Crystal  Symmetry  System  experiment  Functional  Result
Ca5SbP2  Fmmm  C substituting for P, 1 in 8  -  DFT-r2SCAN  lattice constant a 11.08 Å; lattice constant b 11.15 Å; lattice constant c 13.77 Å; mean distance from the doped site to its 8 nearest neighbours 2.798 Å; change in volume per atom -1.653 %
Ag<sub>2</sub>HgSiSe<sub>3</sub>Te  Cm  S substituting for Se (S<sub>Se</sub>) (site 2 of 2), 1 in every 12 substituted  -  DFT-r2SCAN  lattice constant a 8.507 Å; lattice constant b 8.372 Å; lattice constant c 7.327 Å; mean distance from the doped site to its 4 nearest neighbours 2.515 Å; change in volume per atom -0.867 %
HfGeS  P4/nmm  -  a = 3.61, c = 7.94 Å, density 9.09 g/cm³ (tetragonal, X-ray density)  DFT-PBEsol  lattice constant a 3.585 Å; lattice constant c 7.900 Å; density 9.264 g/cm³; mean distance to the nearest neighbour 2.624 Å; shortest distance between two atoms 2.535 Å
cubic K2SiF6  Fm-3m  -  a = 8.17 Å (K2PtCl6 type), density 2.67 g/cm³ (cubic, 290 K)  DFT-PBEsol  lattice constant a 8.072 Å; density 2.782 g/cm³; mean distance to the nearest neighbour 1.964 Å; mean distance from K to its 12 nearest neighbours 2.871 Å
TiMoCu  P4/nmm  -  -  DFT-r2SCAN  lattice constant a 3.136 Å; lattice constant c 8.829 Å
wurtz-stannite Ag<sub>2</sub>CdSiS<sub>4</sub>  -  Pb substituting for Ag (Pb<sub>Ag</sub>), 1 in every 8 substituted  -  DFT-r2SCAN  lattice constant a 7.586 Å; lattice constant b 7.203 Å; lattice constant c 6.675 Å; mean distance from the doped site to its 4 nearest neighbours 2.902 Å; change in volume per atom 2.461 %
Al<sub>6</sub>P<sub>3</sub>As<sub>2</sub>Sb  Cm  Si substituting for Al (Si<sub>Al</sub>) (site 4 of 6), 1 in every 36 substituted  -  DFT-r2SCAN  lattice constant a 13.24 Å; lattice constant b 4.000 Å; lattice constant c 11.30 Å; mean distance from the doped site to its 4 nearest neighbours 2.366 Å; change in volume per atom -0.344 %
Au<sub>4</sub>Ag<sub>3</sub>Sn<sub>2</sub>  C2/m  -  -  DFT-r2SCAN  lattice constant a 8.960 Å; lattice constant b 4.357 Å; lattice constant c 8.861 Å; density 13.22 g/cm³; mean distance to the nearest neighbour 2.891 Å; β of the conventional cell 101.5 °
YInSe<sub>3</sub>  P3m1  -  -  r²SCAN+D3(BJ)  lattice constant a 4.145 Å; lattice constant c 9.668 Å
GaAl<sub>5</sub>P<sub>6</sub>  P-4m2  B substituting for Al (B<sub>Al</sub>) (site 3 of 3), 1 in every 20 substituted  -  DFT-r2SCAN  lattice constant a 3.847 Å; lattice constant c 16.28 Å; mean distance from the doped site to its 4 nearest neighbours 2.081 Å; change in volume per atom -2.077 %
Pd<sub>2</sub>B  Pnnm  -  a = 4.692, b = 5.127, c = 3.11 Å (diffraction, on the paper's own axes), density 9.93 g/cm³ (anti-CaCl2 type, calculated from lattice constants, X-ray)  DFT-r2SCAN  lattice constant a 4.698 Å; lattice constant b 5.146 Å; lattice constant c 3.148 Å; density 9.758 g/cm³; mean distance to the nearest neighbour 2.110 Å; shortest distance between two atoms 2.110 Å
L12 Pd<sub>3</sub>Sn  -  Fe substituting for Pd (Fe<sub>Pd</sub>), 1 in every 24 substituted  -  DFT-r2SCAN  lattice constant a 3.998 Å; mean distance from the doped site to its 12 nearest neighbours 2.806 Å; change in volume per atom -0.304 %
IrSn<sub>2</sub>  Fm-3m  Be substituting for Sn (Be<sub>Sn</sub>), 6.25% Be doping  -  DFT-r2SCAN  lattice constant a 6.323 Å; mean distance from the doped site to its 4 nearest neighbours 2.714 Å; change in volume per atom -2.006 %
B2 CoAl  Pm-3m  Hf substituting for Al, 12.5% Hf  -  DFT-r2SCAN  lattice constant a 2.874 Å; mean distance from the doped site to its 8 nearest neighbours 2.541 Å; change in volume per atom 5.466 %
Ca2MoO5  C2  Cd substituting for Ca, 1 in 8  -  DFT-HSE06  lattice constant a 10.55 Å; lattice constant b 4.298 Å; lattice constant c 6.431 Å; mean distance from the doped site to its 6 nearest neighbours 2.391 Å; change in volume per atom -0.524 %
Nb<sub>3</sub>MoAl<sub>2</sub>C<sub>2</sub>  P3m1  vanadium substituting for Nb (site 1 of 3), 1 in every 12 substituted  -  DFT-r2SCAN  lattice constant a 3.078 Å; lattice constant c 13.71 Å; mean distance from the doped site to its 3 nearest neighbours 2.060 Å; change in volume per atom -1.126 %
Cd3ZnSn2O8  Imm2  -  -  DFT-r2SCAN  lattice constant a 6.311 Å; lattice constant b 6.428 Å; lattice constant c 9.262 Å
ordered Ta<sub>0.375</sub>Nb<sub>0.625</sub>N  P-6m2  Mo substituting for Ta (Mo<sub>Ta</sub>) (site 1 of 2), 16.7% Mo doping  -  DFT-r2SCAN  lattice constant a 2.960 Å; lattice constant c 22.36 Å; mean distance from the doped site to its 6 nearest neighbours 2.187 Å; change in volume per atom -0.297 %
Co2FeAl  Fm-3m  Pt substituting for Co, 1 in 16  -  DFT-r2SCAN  lattice constant a 5.699 Å; mean distance from the doped site to its 8 nearest neighbours 2.540 Å; change in volume per atom 2.128 %
ordered Sn<sub>0.25</sub>Si<sub>0.25</sub>Ge<sub>0.5</sub>  Pmm2  Sb substituting for Ge (Sb<sub>Ge</sub>) (site 3 of 6), 1 in every 16 substituted  -  DFT-r2SCAN  lattice constant a 4.173 Å; lattice constant b 8.304 Å; lattice constant c 11.72 Å; mean distance from the doped site to its 4 nearest neighbours 2.760 Å; change in volume per atom 2.121 %
PdSiS3  C2/m  -  -  r²SCAN+rVV10  lattice constant a 14.01 Å; lattice constant b 3.403 Å; lattice constant c 9.093 Å
Ru<sub>3</sub>Ir<sub>2</sub>Cu<sub>2</sub>Al<sub>3</sub>  P-1  -  -  DFT-r2SCAN  lattice constant a 2.966 Å; lattice constant b 6.629 Å; lattice constant c 6.644 Å
NbMo<sub>3</sub>Se<sub>4</sub>Te<sub>4</sub>  P3m1  -  -  r²SCAN+rVV10  lattice constant a 3.459 Å; lattice constant c 27.13 Å
Rh2CuAl  Fm-3m  Pt substituting for Cu, 1 in 8  -  DFT-r2SCAN  lattice constant a 5.944 Å; mean distance from the doped site to its 8 nearest neighbours 2.606 Å; change in volume per atom 1.323 %